## ZnZrNb2O8 (P2, #3)
DFT (r2SCAN) results
r2SCAN phonon thermal conductivity in the a direction at 300 K from Boltzmann transport theory: 3.40 W/(m·K)
κ_L along b at 300 K (r2SCAN, phonon BTE): 2.06 W/(m·K)
κ_L along c at 300 K (r2SCAN-BTE): 4.35 W/(m·K)
phonon mean free path at 50% cumulative lattice thermal conductivity at 300 K (BTE, r2SCAN): 13.5 nm
isotropic average of the lattice thermal conductivity tensor at 300 K without isotopic disorder (phonon Boltzmann equation, r2SCAN meta-GGA): 3.29 W/(m·K)
4ph scattering rate Γ_4ph normalised by the total rate for heat-carrying modes at 300 K (BTE with r2SCAN force constants): 9.2 %

## CaY2Se2S2 (P2/m, #10)
r2SCAN+rVV10 results
r2SCAN phonon thermal conductivity in the a direction at 300 K from Boltzmann transport theory: 6.73 W/(m·K)
κ_L along b at 300 K (r2SCAN, phonon BTE): 8.14 W/(m·K)
κ_L along c at 300 K (r2SCAN-BTE): 4.39 W/(m·K)
phonon mean free path at 50% cumulative lattice thermal conductivity at 300 K (BTE, r2SCAN): 30.3 nm
isotropic average of the lattice thermal conductivity tensor at 300 K without isotopic disorder (phonon Boltzmann equation, r2SCAN meta-GGA): 6.42 W/(m·K)
4ph scattering rate Γ_4ph normalised by the total rate for heat-carrying modes at 300 K (BTE with r2SCAN force constants): 6.4 %

## Ba2SnS3F2 (Pnma, #62)
DFT (r2SCAN) results
r2SCAN phonon thermal conductivity in the a direction at 300 K from Boltzmann transport theory: 2.99 W/(m·K)
κ_L along b at 300 K (r2SCAN, phonon BTE): 2.42 W/(m·K)
κ_L along c at 300 K (r2SCAN-BTE): 1.98 W/(m·K)
phonon mean free path at 50% cumulative lattice thermal conductivity at 300 K (BTE, r2SCAN): 42.6 nm
isotropic average of the lattice thermal conductivity tensor at 300 K without isotopic disorder (phonon Boltzmann equation, r2SCAN meta-GGA): 2.49 W/(m·K)
4ph scattering rate Γ_4ph normalised by the total rate for heat-carrying modes at 300 K (BTE with r2SCAN force constants): 5.9 %

## 10H-SiC (P3m1, #156)
DFT (r2SCAN) results
r2SCAN phonon thermal conductivity in the a direction at 300 K from Boltzmann transport theory: 386.00 W/(m·K)
κ_L along b at 300 K (r2SCAN, phonon BTE): 386.00 W/(m·K)
κ_L along c at 300 K (r2SCAN-BTE): 264.60 W/(m·K)
phonon mean free path at 50% cumulative lattice thermal conductivity at 300 K (BTE, r2SCAN): 638.3 nm
isotropic average of the lattice thermal conductivity tensor at 300 K without isotopic disorder (phonon Boltzmann equation, r2SCAN meta-GGA): 388.89 W/(m·K)
4ph scattering rate Γ_4ph normalised by the total rate for heat-carrying modes at 300 K (BTE with r2SCAN force constants): 1.1 %
experiment: SiC (4H, P63mc): thermal conductivity = 345 W/(m K) (single crystal, along c, 300 K, semi-insulating); SiC (hexagonal α, P63mc): thermal conductivity = 490 W/(m K) (single crystal, in the basal plane, 298 K)

## Pd6Ag2S (Fm-3m, #225)
DFT (r2SCAN) results
remark: without scattering by electrons; metallic, and in good metals electrons carry most of the heat; the lattice part leaves out scattering by electrons, so may be too high
r2SCAN phonon thermal conductivity in the a direction at 300 K from Boltzmann transport theory: 1.60 W/(m·K)
κ_L along b at 300 K (r2SCAN, phonon BTE): 1.60 W/(m·K)
κ_L along c at 300 K (r2SCAN-BTE): 1.60 W/(m·K)
isotropic average of the lattice thermal conductivity tensor at 300 K without isotopic disorder (phonon Boltzmann equation, r2SCAN meta-GGA): 1.60 W/(m·K)
phonon thermal conductivity κ_ph in the direction where it is highest, from the Boltzmann equation with r2SCAN at 300 K: 1.60 W/(m·K)

## CaTi(BO3)2 (R-3, #148)
DFT (r2SCAN) results
r2SCAN phonon thermal conductivity in the a direction at 300 K from Boltzmann transport theory: 10.31 W/(m·K)
κ_L along b at 300 K (r2SCAN, phonon BTE): 10.31 W/(m·K)
κ_L along c at 300 K (r2SCAN-BTE): 6.15 W/(m·K)
phonon mean free path at 50% cumulative lattice thermal conductivity at 300 K (BTE, r2SCAN): 22.5 nm
isotropic average of the lattice thermal conductivity tensor at 300 K without isotopic disorder (phonon Boltzmann equation, r2SCAN meta-GGA): 9.05 W/(m·K)
4ph scattering rate Γ_4ph normalised by the total rate for heat-carrying modes at 300 K (BTE with r2SCAN force constants): 5.0 %

## SnS2 (Fd-3m, #227)
DFT (r2SCAN) results
r2SCAN phonon thermal conductivity in the a direction at 300 K from Boltzmann transport theory: 6.50 W/(m·K)
κ_L along b at 300 K (r2SCAN, phonon BTE): 6.50 W/(m·K)
κ_L along c at 300 K (r2SCAN-BTE): 6.50 W/(m·K)
phonon mean free path at 50% cumulative lattice thermal conductivity at 300 K (BTE, r2SCAN): 107.3 nm
isotropic average of the lattice thermal conductivity tensor at 300 K without isotopic disorder (phonon Boltzmann equation, r2SCAN meta-GGA): 6.64 W/(m·K)
4ph scattering rate Γ_4ph normalised by the total rate for heat-carrying modes at 300 K (BTE with r2SCAN force constants): 4.0 %
experiment: SnS2 (P-3m1): thermal conductivity = 3.45 W/(m K) (nanostructure, 16 nm, in the basal plane, 295 K, microfabricated thermoelectric measurement platform)

## In3AsSe3 (Cm)
r2SCAN+rVV10 results
r2SCAN phonon thermal conductivity in the a direction at 300 K from Boltzmann transport theory: 1.96 W/(m·K)
κ_L along b at 300 K (r2SCAN, phonon BTE): 3.65 W/(m·K)
κ_L along c at 300 K (r2SCAN-BTE): 1.88 W/(m·K)
phonon mean free path at 50% cumulative lattice thermal conductivity at 300 K (BTE, r2SCAN): 23.5 nm
isotropic average of the lattice thermal conductivity tensor at 300 K without isotopic disorder (phonon Boltzmann equation, r2SCAN meta-GGA): 2.48 W/(m·K)
4ph scattering rate Γ_4ph normalised by the total rate for heat-carrying modes at 300 K (BTE with r2SCAN force constants): 32.4 %

## CuNbO3 (C2/m, #12)
DFT (r2SCAN) results
r2SCAN phonon thermal conductivity in the a direction at 300 K from Boltzmann transport theory: 1.86 W/(m·K)
κ_L along b at 300 K (r2SCAN, phonon BTE): 1.37 W/(m·K)
κ_L along c at 300 K (r2SCAN-BTE): 1.78 W/(m·K)
phonon mean free path at 50% cumulative lattice thermal conductivity at 300 K (BTE, r2SCAN): 11.9 nm
isotropic average of the lattice thermal conductivity tensor at 300 K without isotopic disorder (phonon Boltzmann equation, r2SCAN meta-GGA): 1.67 W/(m·K)
4ph scattering rate Γ_4ph normalised by the total rate for heat-carrying modes at 300 K (BTE with r2SCAN force constants): 22.9 %

## ordered Mg0.5Zn0.5Te (P-4m2, #115)
DFT (r2SCAN) results
r2SCAN phonon thermal conductivity in the a direction at 300 K from Boltzmann transport theory: 12.52 W/(m·K)
κ_L along b at 300 K (r2SCAN, phonon BTE): 12.52 W/(m·K)
κ_L along c at 300 K (r2SCAN-BTE): 10.63 W/(m·K)
phonon mean free path at 50% cumulative lattice thermal conductivity at 300 K (BTE, r2SCAN): 198.9 nm
isotropic average of the lattice thermal conductivity tensor at 300 K without isotopic disorder (phonon Boltzmann equation, r2SCAN meta-GGA): 12.37 W/(m·K)
4ph scattering rate Γ_4ph normalised by the total rate for heat-carrying modes at 300 K (BTE with r2SCAN force constants): 19.2 %

## α-Zn2V2O7
DFT (r2SCAN) results
r2SCAN phonon thermal conductivity in the a direction at 300 K from Boltzmann transport theory: 2.37 W/(m·K)
κ_L along b at 300 K (r2SCAN, phonon BTE): 2.06 W/(m·K)
κ_L along c at 300 K (r2SCAN-BTE): 2.70 W/(m·K)
phonon mean free path at 50% cumulative lattice thermal conductivity at 300 K (BTE, r2SCAN): 22.8 nm
isotropic average of the lattice thermal conductivity tensor at 300 K without isotopic disorder (phonon Boltzmann equation, r2SCAN meta-GGA): 2.40 W/(m·K)
4ph scattering rate Γ_4ph normalised by the total rate for heat-carrying modes at 300 K (BTE with r2SCAN force constants): 24.5 %

## ordered ZnTe0.5Se0.5 (R3m, #160)
DFT (r2SCAN) results
r2SCAN phonon thermal conductivity in the a direction at 300 K from Boltzmann transport theory: 11.47 W/(m·K)
κ_L along b at 300 K (r2SCAN, phonon BTE): 11.47 W/(m·K)
κ_L along c at 300 K (r2SCAN-BTE): 10.92 W/(m·K)
phonon mean free path at 50% cumulative lattice thermal conductivity at 300 K (BTE, r2SCAN): 98.4 nm
isotropic average of the lattice thermal conductivity tensor at 300 K without isotopic disorder (phonon Boltzmann equation, r2SCAN meta-GGA): 11.79 W/(m·K)
4ph scattering rate Γ_4ph normalised by the total rate for heat-carrying modes at 300 K (BTE with r2SCAN force constants): 15.9 %

## ordered ZnGeAs0.5P1.5 (C2, #5)
DFT (r2SCAN) results
r2SCAN phonon thermal conductivity in the a direction at 300 K from Boltzmann transport theory: 27.49 W/(m·K)
κ_L along b at 300 K (r2SCAN, phonon BTE): 25.81 W/(m·K)
κ_L along c at 300 K (r2SCAN-BTE): 29.73 W/(m·K)
phonon mean free path at 50% cumulative lattice thermal conductivity at 300 K (BTE, r2SCAN): 360.3 nm
isotropic average of the lattice thermal conductivity tensor at 300 K without isotopic disorder (phonon Boltzmann equation, r2SCAN meta-GGA): 29.47 W/(m·K)
4ph scattering rate Γ_4ph normalised by the total rate for heat-carrying modes at 300 K (BTE with r2SCAN force constants): 7.0 %

## Cs2Ga6Ge3Te14 (P-3m1)
r2SCAN+rVV10 results
r2SCAN phonon thermal conductivity in the a direction at 300 K from Boltzmann transport theory: 0.41 W/(m·K)
κ_L along b at 300 K (r2SCAN, phonon BTE): 0.41 W/(m·K)
κ_L along c at 300 K (r2SCAN-BTE): 0.62 W/(m·K)
phonon mean free path at 50% cumulative lattice thermal conductivity at 300 K (BTE, r2SCAN): 13.2 nm
isotropic average of the lattice thermal conductivity tensor at 300 K without isotopic disorder (phonon Boltzmann equation, r2SCAN meta-GGA): 0.49 W/(m·K)
4ph scattering rate Γ_4ph normalised by the total rate for heat-carrying modes at 300 K (BTE with r2SCAN force constants): 17.9 %

## pyrochlore Pt2In2O7
DFT (r2SCAN) results
r2SCAN phonon thermal conductivity in the a direction at 300 K from Boltzmann transport theory: 15.87 W/(m·K)
κ_L along b at 300 K (r2SCAN, phonon BTE): 15.87 W/(m·K)
κ_L along c at 300 K (r2SCAN-BTE): 15.87 W/(m·K)
phonon mean free path at 50% cumulative lattice thermal conductivity at 300 K (BTE, r2SCAN): 135.1 nm
isotropic average of the lattice thermal conductivity tensor at 300 K without isotopic disorder (phonon Boltzmann equation, r2SCAN meta-GGA): 15.91 W/(m·K)
4ph scattering rate Γ_4ph normalised by the total rate for heat-carrying modes at 300 K (BTE with r2SCAN force constants): 7.1 %

## In2Te2Se (Cc, #9)
r2SCAN+rVV10 results
r2SCAN phonon thermal conductivity in the a direction at 300 K from Boltzmann transport theory: 2.07 W/(m·K)
κ_L along b at 300 K (r2SCAN, phonon BTE): 1.33 W/(m·K)
κ_L along c at 300 K (r2SCAN-BTE): 2.08 W/(m·K)
phonon mean free path at 50% cumulative lattice thermal conductivity at 300 K (BTE, r2SCAN): 46.1 nm
isotropic average of the lattice thermal conductivity tensor at 300 K without isotopic disorder (phonon Boltzmann equation, r2SCAN meta-GGA): 1.79 W/(m·K)
4ph scattering rate Γ_4ph normalised by the total rate for heat-carrying modes at 300 K (BTE with r2SCAN force constants): 20.7 %

## Y2CuTe (Cmcm, #63)
DFT (r2SCAN) results
remark: without scattering by electrons; metallic, and in good metals electrons carry most of the heat; the lattice part leaves out scattering by electrons, so may be too high
r2SCAN phonon thermal conductivity in the a direction at 300 K from Boltzmann transport theory: 3.19 W/(m·K)
κ_L along b at 300 K (r2SCAN, phonon BTE): 1.46 W/(m·K)
κ_L along c at 300 K (r2SCAN-BTE): 4.01 W/(m·K)
isotropic average of the lattice thermal conductivity tensor at 300 K without isotopic disorder (phonon Boltzmann equation, r2SCAN meta-GGA): 2.91 W/(m·K)
phonon thermal conductivity κ_ph in the direction where it is highest, from the Boltzmann equation with r2SCAN at 300 K: 4.01 W/(m·K)

## Ca3Si2P4 (P21/c, #14)
r2SCAN+rVV10 results
r2SCAN phonon thermal conductivity in the a direction at 300 K from Boltzmann transport theory: 6.72 W/(m·K)
κ_L along b at 300 K (r2SCAN, phonon BTE): 6.10 W/(m·K)
κ_L along c at 300 K (r2SCAN-BTE): 7.78 W/(m·K)
phonon mean free path at 50% cumulative lattice thermal conductivity at 300 K (BTE, r2SCAN): 53.0 nm
isotropic average of the lattice thermal conductivity tensor at 300 K without isotopic disorder (phonon Boltzmann equation, r2SCAN meta-GGA): 6.89 W/(m·K)
4ph scattering rate Γ_4ph normalised by the total rate for heat-carrying modes at 300 K (BTE with r2SCAN force constants): 4.3 %

## SrGe4O9 (C2, #5)
DFT (r2SCAN) results
r2SCAN phonon thermal conductivity in the a direction at 300 K from Boltzmann transport theory: 4.98 W/(m·K)
κ_L along b at 300 K (r2SCAN, phonon BTE): 3.72 W/(m·K)
κ_L along c at 300 K (r2SCAN-BTE): 7.78 W/(m·K)
phonon mean free path at 50% cumulative lattice thermal conductivity at 300 K (BTE, r2SCAN): 24.2 nm
isotropic average of the lattice thermal conductivity tensor at 300 K without isotopic disorder (phonon Boltzmann equation, r2SCAN meta-GGA): 5.37 W/(m·K)
4ph scattering rate Γ_4ph normalised by the total rate for heat-carrying modes at 300 K (BTE with r2SCAN force constants): 4.1 %

## Ga2Te3 (Cc, #9)
r2SCAN+rVV10 results
r2SCAN phonon thermal conductivity in the a direction at 300 K from Boltzmann transport theory: 3.51 W/(m·K)
κ_L along b at 300 K (r2SCAN, phonon BTE): 2.59 W/(m·K)
κ_L along c at 300 K (r2SCAN-BTE): 3.68 W/(m·K)
phonon mean free path at 50% cumulative lattice thermal conductivity at 300 K (BTE, r2SCAN): 65.6 nm
isotropic average of the lattice thermal conductivity tensor at 300 K without isotopic disorder (phonon Boltzmann equation, r2SCAN meta-GGA): 3.28 W/(m·K)
4ph scattering rate Γ_4ph normalised by the total rate for heat-carrying modes at 300 K (BTE with r2SCAN force constants): 11.7 %
experiment: Ga2Te3 (F-43m): thermal conductivity = 0.013 W/(cm K); Ga2Te3 (sphalerite, F-43m): thermal conductivity = 1.4 W/(m K) (approximate)

## ordered Mg0.5Cd0.5Se0.5S0.5 (P3m1, #156)
r2SCAN+rVV10 results
r2SCAN phonon thermal conductivity in the a direction at 300 K from Boltzmann transport theory: 10.08 W/(m·K)
κ_L along b at 300 K (r2SCAN, phonon BTE): 10.08 W/(m·K)
κ_L along c at 300 K (r2SCAN-BTE): 6.96 W/(m·K)
phonon mean free path at 50% cumulative lattice thermal conductivity at 300 K (BTE, r2SCAN): 33.0 nm
isotropic average of the lattice thermal conductivity tensor at 300 K without isotopic disorder (phonon Boltzmann equation, r2SCAN meta-GGA): 9.34 W/(m·K)
4ph scattering rate Γ_4ph normalised by the total rate for heat-carrying modes at 300 K (BTE with r2SCAN force constants): 20.6 %

## Ag2CdGeTe2Se2 (C2, #5)
DFT (r2SCAN) results
r2SCAN phonon thermal conductivity in the a direction at 300 K from Boltzmann transport theory: 0.58 W/(m·K)
κ_L along b at 300 K (r2SCAN, phonon BTE): 0.67 W/(m·K)
κ_L along c at 300 K (r2SCAN-BTE): 0.68 W/(m·K)
phonon mean free path at 50% cumulative lattice thermal conductivity at 300 K (BTE, r2SCAN): 25.6 nm
isotropic average of the lattice thermal conductivity tensor at 300 K without isotopic disorder (phonon Boltzmann equation, r2SCAN meta-GGA): 0.64 W/(m·K)
4ph scattering rate Γ_4ph normalised by the total rate for heat-carrying modes at 300 K (BTE with r2SCAN force constants): 29.5 %

## ZnSc2O4 (Fd-3m)
DFT (r2SCAN) results
r2SCAN phonon thermal conductivity in the a direction at 300 K from Boltzmann transport theory: 15.31 W/(m·K)
κ_L along b at 300 K (r2SCAN, phonon BTE): 15.31 W/(m·K)
κ_L along c at 300 K (r2SCAN-BTE): 15.31 W/(m·K)
phonon mean free path at 50% cumulative lattice thermal conductivity at 300 K (BTE, r2SCAN): 97.8 nm
isotropic average of the lattice thermal conductivity tensor at 300 K without isotopic disorder (phonon Boltzmann equation, r2SCAN meta-GGA): 15.48 W/(m·K)
4ph scattering rate Γ_4ph normalised by the total rate for heat-carrying modes at 300 K (BTE with r2SCAN force constants): 5.2 %

## CdZn2Te3 (Cc)
r2SCAN+rVV10 results
r2SCAN phonon thermal conductivity in the a direction at 300 K from Boltzmann transport theory: 6.05 W/(m·K)
κ_L along b at 300 K (r2SCAN, phonon BTE): 5.49 W/(m·K)
κ_L along c at 300 K (r2SCAN-BTE): 5.74 W/(m·K)
phonon mean free path at 50% cumulative lattice thermal conductivity at 300 K (BTE, r2SCAN): 170.4 nm
isotropic average of the lattice thermal conductivity tensor at 300 K without isotopic disorder (phonon Boltzmann equation, r2SCAN meta-GGA): 5.87 W/(m·K)
4ph scattering rate Γ_4ph normalised by the total rate for heat-carrying modes at 300 K (BTE with r2SCAN force constants): 18.3 %

## LaBiO3 (R3c, #161)
DFT (r2SCAN) results
r2SCAN phonon thermal conductivity in the a direction at 300 K from Boltzmann transport theory: 2.70 W/(m·K)
κ_L along b at 300 K (r2SCAN, phonon BTE): 2.70 W/(m·K)
κ_L along c at 300 K (r2SCAN-BTE): 2.33 W/(m·K)
phonon mean free path at 50% cumulative lattice thermal conductivity at 300 K (BTE, r2SCAN): 17.0 nm
isotropic average of the lattice thermal conductivity tensor at 300 K without isotopic disorder (phonon Boltzmann equation, r2SCAN meta-GGA): 2.58 W/(m·K)
4ph scattering rate Γ_4ph normalised by the total rate for heat-carrying modes at 300 K (BTE with r2SCAN force constants): 9.4 %

## Zr2TiO6 (P42/mnm, #136)
DFT (r2SCAN) results
r2SCAN phonon thermal conductivity in the a direction at 300 K from Boltzmann transport theory: 4.51 W/(m·K)
κ_L along b at 300 K (r2SCAN, phonon BTE): 4.51 W/(m·K)
κ_L along c at 300 K (r2SCAN-BTE): 5.05 W/(m·K)
phonon mean free path at 50% cumulative lattice thermal conductivity at 300 K (BTE, r2SCAN): 5.6 nm
isotropic average of the lattice thermal conductivity tensor at 300 K without isotopic disorder (phonon Boltzmann equation, r2SCAN meta-GGA): 4.75 W/(m·K)
4ph scattering rate Γ_4ph normalised by the total rate for heat-carrying modes at 300 K (BTE with r2SCAN force constants): 16.2 %

## LaRhTeO6 (P-31c, #163)
r2SCAN+rVV10 results
r2SCAN phonon thermal conductivity in the a direction at 300 K from Boltzmann transport theory: 8.32 W/(m·K)
κ_L along b at 300 K (r2SCAN, phonon BTE): 8.32 W/(m·K)
κ_L along c at 300 K (r2SCAN-BTE): 6.09 W/(m·K)
phonon mean free path at 50% cumulative lattice thermal conductivity at 300 K (BTE, r2SCAN): 23.9 nm
isotropic average of the lattice thermal conductivity tensor at 300 K without isotopic disorder (phonon Boltzmann equation, r2SCAN meta-GGA): 7.62 W/(m·K)
4ph scattering rate Γ_4ph normalised by the total rate for heat-carrying modes at 300 K (BTE with r2SCAN force constants): 3.4 %

## Ga7BN8 (Cm, #8)
DFT (r2SCAN) results
r2SCAN phonon thermal conductivity in the a direction at 300 K from Boltzmann transport theory: 46.87 W/(m·K)
κ_L along b at 300 K (r2SCAN, phonon BTE): 48.45 W/(m·K)
κ_L along c at 300 K (r2SCAN-BTE): 46.80 W/(m·K)
phonon mean free path at 50% cumulative lattice thermal conductivity at 300 K (BTE, r2SCAN): 203.4 nm
isotropic average of the lattice thermal conductivity tensor at 300 K without isotopic disorder (phonon Boltzmann equation, r2SCAN meta-GGA): 51.56 W/(m·K)
4ph scattering rate Γ_4ph normalised by the total rate for heat-carrying modes at 300 K (BTE with r2SCAN force constants): 2.8 %

## Ca2GaGeN (P21/m, #11)
r2SCAN+rVV10 results
r2SCAN phonon thermal conductivity in the a direction at 300 K from Boltzmann transport theory: 4.27 W/(m·K)
κ_L along b at 300 K (r2SCAN, phonon BTE): 4.94 W/(m·K)
κ_L along c at 300 K (r2SCAN-BTE): 2.35 W/(m·K)
phonon mean free path at 50% cumulative lattice thermal conductivity at 300 K (BTE, r2SCAN): 47.9 nm
isotropic average of the lattice thermal conductivity tensor at 300 K without isotopic disorder (phonon Boltzmann equation, r2SCAN meta-GGA): 3.98 W/(m·K)
4ph scattering rate Γ_4ph normalised by the total rate for heat-carrying modes at 300 K (BTE with r2SCAN force constants): 4.9 %

## LaSnSbO6 (P312, #149)
DFT (r2SCAN) results
r2SCAN phonon thermal conductivity in the a direction at 300 K from Boltzmann transport theory: 9.42 W/(m·K)
κ_L along b at 300 K (r2SCAN, phonon BTE): 9.42 W/(m·K)
κ_L along c at 300 K (r2SCAN-BTE): 6.41 W/(m·K)
phonon mean free path at 50% cumulative lattice thermal conductivity at 300 K (BTE, r2SCAN): 31.2 nm
isotropic average of the lattice thermal conductivity tensor at 300 K without isotopic disorder (phonon Boltzmann equation, r2SCAN meta-GGA): 8.47 W/(m·K)
4ph scattering rate Γ_4ph normalised by the total rate for heat-carrying modes at 300 K (BTE with r2SCAN force constants): 4.0 %

## CaGa2GeN4 (I-42m)
DFT (r2SCAN) results
r2SCAN phonon thermal conductivity in the a direction at 300 K from Boltzmann transport theory: 27.58 W/(m·K)
κ_L along b at 300 K (r2SCAN, phonon BTE): 27.58 W/(m·K)
κ_L along c at 300 K (r2SCAN-BTE): 23.12 W/(m·K)
phonon mean free path at 50% cumulative lattice thermal conductivity at 300 K (BTE, r2SCAN): 91.8 nm
isotropic average of the lattice thermal conductivity tensor at 300 K without isotopic disorder (phonon Boltzmann equation, r2SCAN meta-GGA): 26.82 W/(m·K)
4ph scattering rate Γ_4ph normalised by the total rate for heat-carrying modes at 300 K (BTE with r2SCAN force constants): 4.2 %

## xenotime-type ScPO4
DFT (r2SCAN) results
r2SCAN phonon thermal conductivity in the a direction at 300 K from Boltzmann transport theory: 14.24 W/(m·K)
κ_L along b at 300 K (r2SCAN, phonon BTE): 14.24 W/(m·K)
κ_L along c at 300 K (r2SCAN-BTE): 21.86 W/(m·K)
phonon mean free path at 50% cumulative lattice thermal conductivity at 300 K (BTE, r2SCAN): 28.6 nm
isotropic average of the lattice thermal conductivity tensor at 300 K without isotopic disorder (phonon Boltzmann equation, r2SCAN meta-GGA): 16.81 W/(m·K)
4ph scattering rate Γ_4ph normalised by the total rate for heat-carrying modes at 300 K (BTE with r2SCAN force constants): 7.2 %